Computed values

r2SCAN+D3(BJ) predicts that Sr3In2O4Te2 in R-3m, No. 166 (at 1.5 gigapascals) (remark: doubtful: it relaxed to a cell whose proportions differ from the given one's by over 8%) has a volume of 19.7 Å³ per atom.

HSE06+D3 predicts that Hf2Zr2S5Se3 in Pm, No. 6 has a volume of 24.1 Å³ per atom.

PET-OMat-S (machine-learned potential) gives Ta7Mo in I4/mmm (+1% biaxial strain in the (001) plane) a volume of 18.0 Å³ per atom.

PBEsol+D3(BJ) gives antiperovskite Ba3SnO (at 2 gigapascals) a volume of 29.2 Å³ per atom. As measured, Ba3SnO (Pm-3m) at ambient pressure has a volume of 32.34 Å³/atom (diffraction).

DFT (PBEsol) predicts that YScZn6 in P4/mmm, No. 123 has a volume of 17.1 Å³ per atom.

r2SCAN meta-GGA predicts that SrRh2Si2 in I4/mmm has a volume of 18.0 Å³ per atom.

r2SCAN meta-GGA predicts that V3FeAl2C2 in P3m1 (-2% biaxial strain in the (0001) plane) has a volume of 11.3 Å³ per atom.

r2SCAN meta-GGA predicts that Hf4MoGa in P4/mcc, No. 124 has a volume of 19.9 Å³ per atom.